At the HSE06 level, HgCdSeTe (space group Pmm2) (on the lattice of HgZnSeTe) shows a computed smallest direct gap of 0.698 eV.
At the PBEsol level, LiSc (space group P4/nmm) (P4/nmm order with 17% unlike pairs) shows a computed energy band gap of 0.00 eV.
In experiments on LuTaO4 (phase not stated), the density is 9.75 g/cm³. According to PBE, LuTaO4 (space group P21) has a density of 9.880 g/cm³, an average nearest-neighbor distance ⟨dNN⟩ of 2.039 Å, a lattice parameter a of 5.147 Å, a unit cell dimension b of 5.175 Å, a c-axis lattice parameter of 5.363 Å and a conventional unit cell angle β of 98.87 deg.
At the PBE level, GaAlO₃ (space group P2₁) (remark: doubtful) shows a directional harmonic mean hole mass ⟨1/mh*⟩⁻¹ of 3.810 mₑ.
According to SCAN, La₂Au₂MgSn (space group P3m1) has a ΔEf of -0.90 eV per atom.
At the LDA level, nitratine (NaNO₃) (space group R3̄c) (at 6 GPa) shows a CBM effective mass of 2.70 mₑ.
According to PBEsol, ScAl₃O₆ (space group R3) has a ΔEf of -3.16 eV per atom.
According to revTPSS, WCrO₆ (space group P4mm) (remark: doubtful: the gap is so narrow that the bands may be crossed or inverted) has a computed smallest direct gap of 0.026 eV.
When unstrained InP (F-43m) is measured, the volume is 25.03 Å³/atom (diffraction). At the LDA level, wurtzite InP (+2.4% uniaxial strain along [0001]) shows an atomic volume of 25.2 Å³/atom.
At the vdW-DF level, ScNbTe₄ (space group P6̄m2) shows an atomic volume of 32.6 Å³/atom.
At the PBEsol level, GeSiCSn (space group Pmn2₁) (+1.5% uniaxial strain along [100]) shows an average DOS within approximately ±0.2 eV of the Fermi level of 0.278 states/eV per atom and a uniaxial stress (+ tensile, − compressive) of 2.281 GPa.
At the B3PW91 level, GeSi3 (space group R3m) (at 3 GPa) shows a computed energy band gap of 1.59 eV.